Q: What does DFT (r2SCAN) give for Heusler Co2MnSn?
A: The E_f is -0.13 eV per atom.
Experiment gives it a formation enthalpy of -62.41 kJ/mol (powder, 298 K, high-temperature direct synthesis calorimetry).

Q: What does DFT (r2SCAN) give for Sn3ZnZr5 (space group P63/mcm)?
A: The E_f is -0.64 eV per atom.

Task: estimate the DFT (r2SCAN) result for WRuB2 (space group Amm2).
Answer: E_f -0.21 eV per atom

Q: What does DFT (r2SCAN) give for RbNb4O5F (space group P4/mmm)?
A: The E_f is -2.54 eV per atom.

Task: estimate the r2SCAN+rVV10 result for BrIZn (space group P3m1).
Answer: E_f -0.63 eV per atom

Task: estimate the DFT (r2SCAN) result for InRh2Y (space group Fm-3m).
Answer: E_f -0.81 eV per atom

Task: estimate the DFT (r2SCAN) result for lithium cyanamide (space group I4/mmm).
Answer: E_f -0.77 eV per atom

Task: estimate the hybrid DFT (HSE06) result for zircon-type hafnium silicate.
Answer: E_f -3.31 eV per atom
As measured, it has a formation enthalpy of -2050 kJ/mol, or -3.542 eV/atom (powder, 298 K, drop solution calorimetry).

Task: estimate the r2SCAN+D3 result for FH3N (space group R-3m).
Answer: E_f -0.88 eV per atom

Q: What does r2SCAN+rVV10 give for CaHg2Cl6 (space group C2/m)?
A: The E_f is -1.48 eV per atom.

Q: What does r2SCAN+rVV10 give for As2I8Nb5 (space group C2/m)?
A: The E_f is -0.61 eV per atom.

Task: estimate the DFT (r2SCAN) result for NbNiSi (space group Pnma).
Answer: E_f -0.76 eV per atom

Task: estimate the r2SCAN+rVV10 result for Al2BaBr6Te (space group P1).
Answer: E_f -1.50 eV per atom

Q: What does r2SCAN+rVV10 give for CaPb (space group P4/mmm)?
A: The E_f is -0.66 eV per atom.
As measured, it has a formation enthalpy of -28.6 kcal/mol, or -0.62 eV/atom (298 K).

Q: What does DFT (r2SCAN) give for BaHK3Te2 (space group I4mm)?
A: The E_f is -1.22 eV per atom.

Q: What does r2SCAN+rVV10 give for La3H8 (space group Immm)?
A: The E_f is -0.73 eV per atom.
In the lab, La3H8 (phase not stated) shows a formation enthalpy of -160 kcal/mol, or -0.631 eV/atom (298 K).

Task: estimate the r2SCAN+rVV10 result for Br2NbO4Ta (space group P21/m).
Answer: E_f -2.45 eV per atom

Task: estimate the DFT (r2SCAN) result for YIr5 (space group P6/mmm).
Answer: E_f -0.30 eV per atom

Task: estimate the r2SCAN+rVV10 result for AuC4Rb (space group Pmma).
Answer: E_f -0.08 eV per atom

Task: estimate the r2SCAN+rVV10 result for K2O2Zn (space group Ibam).
Answer: E_f -1.52 eV per atom

Task: estimate the DFT (r2SCAN) result for SnWO4 (space group Cc).
Answer: E_f -2.02 eV per atom
As measured, SnWO4 (phase not stated) has a formation enthalpy of -1163 kJ/mol (298 K).

Q: What does DFT (r2SCAN) give for Ca3C3Cl2 (space group Cmcm)?
A: The E_f is -1.25 eV per atom.

Task: estimate the DFT (r2SCAN) result for ullmannite-type BiIrTe.
Answer: E_f -0.29 eV per atom

Q: What does DFT (PBE) give for Pt2ReW (space group P4/mmm)?
A: The E_f is -0.11 eV per atom.

Q: What does DFT (PBE) give for CuSbSnZr (space group P4/nmm)?
A: The E_f is -0.34 eV per atom.

Task: estimate the DFT (r2SCAN) result for S7Y5 (space group C2/m).
Answer: E_f -2.40 eV per atom

Task: estimate the DFT (r2SCAN) result for C2Na13P2Y3 (space group P4/mmm).
Answer: E_f -0.36 eV per atom

Task: estimate the r2SCAN+rVV10 result for PdTa2Se6 (space group C2/m).
Answer: E_f -0.79 eV per atom

Q: What does DFT (r2SCAN) give for Al3CLiO3 (space group Cmc21)?
A: The E_f is -2.25 eV per atom.

Q: What does r2SCAN+rVV10 give for cesium lead fluoride (space group Amm2)?
A: The E_f is -2.73 eV per atom.

Task: estimate the DFT (r2SCAN) result for Ba7Sr (space group Im-3m).
Answer: E_f 0.00 eV per atom

Task: estimate the DFT (r2SCAN) result for GeNa2O4Zn (space group Pc).
Answer: E_f -1.89 eV per atom